Mg5Si3 (Fmmm), Ge substituting for Si (5-fold site), 1 in 12 | DFT (r2SCAN) | energy of substitution -0.2 eV
Y4N2SSe2 (C2/m, no. 12) | DFT (r2SCAN) | optical absorption threshold at 10 per micron 3.123 eV | power reflection coefficient at 589 nm 21.94 % | n at 589 nm 2.762 | k at 589 nm 0.013 | n at 193 nm 2.155 | k at 193 nm 1.610
Ti6NO2 (P-31m, no. 162), O_i (q = 0) center, 27-atom supercell, elemental reference states | DFT (r2SCAN) | E_form -5.0 eV
Hf4NiSi (I422, no. 97), V_Hf (q = 0) center, 24 atoms per supercell | HISS | D(E) averaged from about 0.4 eV below to about 0.4 eV above EF 0.663 states/eV per atom
Ni2Ag2In5Bi (11-20) surface (P3m1, no. 156), 9.0 Å thick film | hybrid DFT (HSE06) | electron work function 4.0 eV
NpO2F2 (R-3m), sheet, 1 layer | HSE12s | largest on-site spin moment 1.140 μ_B
Y2NbVO8 (I-4m2) | hybrid DFT (HSE06) | ρ_calc 4.485 g/cm³ | mean nearest-neighbour (NN) spacing 1.854 angstrom | cell parameter a 7.178 angstrom | c lattice constant 6.461 angstrom | average distance between V and its 4 nearest neighbours 1.702 angstrom | average distance between Nb and its 4 nearest neighbours 1.829 angstrom
AgCu3In (P-1, no. 2) | DFT (r2SCAN) | cell parameter a 4.859 angstrom | b lattice parameter 4.985 angstrom | c lattice constant 6.747 angstrom
Mg2IrSi2 (1 0 0) surface (P4/mbm, no. 127), 6.2 Å thick film | DFT-PBEsol | electron work function 3.6 eV
Ba2NF (10-10) surface (R-3m, no. 166), 5.7 Å thick film | DFT-PBEsol | surface energy per unit area 0.6 J m⁻²
Cu2CdSiS2Se2 (1 1 0) surface (Fmm2, no. 42), 5.5 Å thick film | hybrid DFT (HSE06) | CBM depth below vacuum 4.0 eV
ordered Ga0.5Al0.5P0.75Sb0.25 (P3m1, no. 156), Ge_Al center (next to 3 P and 1 Sb), 25% Ge doping | hybrid DFT (HSE06) (remark: doubtful) | total magnetic moment per cell 0.250 μ_B | largest on-site spin moment 0.059 μ_B
CdZn2S3 (R3m, no. 160) | hybrid DFT (HSE06) | cell parameter a 3.934 angstrom | c lattice constant 29.19 angstrom | ρ_calc 4.321 g/cm³ | mean nearest-neighbour (NN) spacing 2.377 angstrom | closest atom–atom distance 2.341 angstrom
CaAu2Si2 (I4/mmm, no. 139) | PET-OMat-S (machine-learned potential) | cell volume per atom 19 Å3/atom; vs expt.: volume 18.70 Å³/atom (diffraction)
Sb4Te3 (C2/m, no. 12), Sn_Sb center (site 4 of 4), sublattice concentration 1/24 | BEEF-vdW | energy of substitution -0.3 eV
TaNb2Si2 (1 0 0) surface (P4/mbm, no. 127), 13.4 Å thick film | SOGGA | theoretical bandgap energy 0.0 eV
PtAg (P-3m1, no. 164) | hybrid DFT (HSE06) | theoretical bandgap energy 0.0 eV
Pb2SeTe (Pmn21), (010) surface, 12.6 Å film | DFT-PBEsol | theoretical Eg (direct) 0.503 eV; vs expt.: bulk PbSe0.5Te0.5 (alloy, Fm-3m): band gap 0.3 eV (300 K, optical gap)
NbPdSi (1 1 0) surface (Pnma, no. 62), 8.1 Å thick film | HISS | theoretical bandgap energy 0.0 eV
Na4AgI5 (R-3m), (11-20) surface, 6.7 Å film | r²SCAN-L | ionization potential (IP) 5.0 eV
CdSiN2 (Pna21), (010) surface, 6.7 Å film | r²SCAN+SOC | CBM depth below vacuum 3.9 eV
SrHfIr2Al (1 0 0) surface (I-4m2, no. 119), 17.0 Å thick film | DFT (r2SCAN) | mean nearest-neighbour (NN) spacing 2.701 angstrom | slab thickness between the outermost nuclei 14.98 angstrom | closest atom–atom distance 2.482 angstrom
ordered W0.75Mo0.25SeTe (Pm, no. 6) | optB88-vdW | D(E) averaged from about 0.4 eV below to about 0.4 eV above EF 0.289 states/eV per atom | arithmetic mean of the Voigt and Reuss shear moduli 20.83 GPa | Young's modulus (Voigt–Reuss–Hill average) 53.11 GPa | νH 0.275
Ba2Pt3AgSn4 (P-4m2), neutral Sn vacancy (site 3 of 3), 30-atom cell | DFT-PBEsol | D(E) averaged from about 0.4 eV below to about 0.4 eV above EF 0.510 states/eV per atom